According to PET-OMAD-S (machine-learned potential), OsO2 (P42/mnm) (at 7.5 GPa) has an elastic constant C44 of 86.81 GPa and a Poisson's ratio (Hill average) of 0.393.
At the r2SCAN meta-GGA level, BaCd (Pm-3m) shows an electron-phonon coupling constant λ of 0.452 and an electrons' mean free path at 300 K of 6.390 nm.
Measurements on LiCl (Fm-3m) find a Poisson's ratio of 0.217 (rock salt, 300 K, Hill average of measured single-crystal constants, ultrasonic pulse), a longitudinal speed of sound of 5.256 km/s (rock salt, 295 K, Hill average of single-crystal constants, ultrasonic pulse), a transverse speed of sound of 3.046 km/s (rock salt, 295 K, Hill average of single-crystal constants, ultrasonic pulse) and a Debye temperature of 422 K (calorimetric, low-temperature limit). According to DFT (PBE), rock-salt LiCl has a Poisson's ratio (Hill average) of 0.235, a longitudinal speed of sound in a polycrystal of 5.360 km/s, a transverse speed of sound in a polycrystal of 3.152 km/s and an elastic Debye temperature of 404.3 K.
In experiments on NaF (Fm-3m) at ambient pressure, a = 4.62 Å (298 K). In experiments on NaF (cubic, Fm-3m) at ambient pressure, the density is 2.804 g/cm³ (single crystal, 300 K). At the DFT (PBEsol) level, rock-salt NaF (Fm-3m) (P = 6 GPa) shows a lattice constant a of 4.482 Å, a density of 3.098 g/cm³, a mean distance to the nearest neighbour of 2.241 Å, a shortest distance from Na to its first shell of neighbours of 2.241 Å, a longest distance from Na to its first shell of neighbours of 2.241 Å and a change in volume of -9.178 %.
When unstrained ZnS (zincblende, F-43m) is measured, the hole mass is 0.59 m_e (300 K). At the PBE+D4+U level, zinc-blende ZnS (F-43m) (+2% uniaxial strain along [110]) shows a hole mass (harmonic mean over directions) of 0.407 m_e, an energy relative to the unstrained cell of 2.019 meV/atom and a uniaxial stress, positive in tension of 1.811 GPa.
At the DFT (PBEsol) level, trigonal BaAlGeH (P3m1) (ε_biax = -1% in the (0001) plane) shows an electron effective mass of 0.26 m_e.
In experiments on Ga0.75In0.25Sb (alloy, F-43m), the band gap is 0.5 eV (polycrystal, 300 K, electrical and optical). At the HSE06 hybrid DFT level, tetragonal InGa3Sb4 (P-4m2) shows a calculated band gap of 0.48 eV.
At the DFT (PBEsol) level, rhombohedral CsSbF6 (R-3) shows a shear modulus (Hill average) of 6.53 GPa, a Young's modulus (Hill average) of 16.44 GPa, an elastic constant C11 of 24.33 GPa, an elastic constant C12 of 5.94 GPa and an elastic constant C13 of 3.78 GPa.
Experiment gives Mg2SiO4 (Fd-3m) at ambient pressure a = 8.065 Å (powder X-ray diffraction). Experiment gives Mg2SiO4 (γ spinel, Fd-3m) at ambient pressure a density of 3.55 g/cm³ (298 K, magnesium end-member). At the DFT (PBEsol) level, ringwoodite (Mg2SiO4) (P = 5 GPa) shows a lattice constant a of 8.008 Å, a density of 3.639 g/cm³, a mean distance to the nearest neighbour of 1.772 Å, a shortest distance from O to its first shell of neighbours of 1.664 Å, a longest distance from O to its first shell of neighbours of 1.664 Å and a change in volume of -2.530 %.
In the lab, CdSe (P63mc) shows a volume of 28.05 Å³/atom (diffraction). At the r2SCAN meta-GGA level, cadmoselite (CdSe) shows a volume of 28.8 Å³/atom.
According to DFT (PBE), hcp Mg (+1.5% (0001) biaxial strain, out-of-plane dimension fixed) has a resistivity times mean free path, ρλ (in the basal plane) of 9.806 10⁻¹⁶ Ω m², a resistivity times mean free path, ρλ (along c) of 8.992 10⁻¹⁶ Ω m², an energy relative to the unstrained cell of 2.644 meV/atom and a mean in-plane stress, positive in tension of 1.243 GPa.
Measurements on Ir (Fm-3m) find a density of 22.5 g/cm³ (cubic) and a = 3.84 Å (fcc, 298 K). According to DFT (PBEsol), Ir has a density of 22.73 g/cm³, a mean distance to the nearest neighbour of 2.708 Å, a lattice constant a of 3.830 Å and a mean distance from the Ir site to its 12 nearest neighbours of 2.708 Å.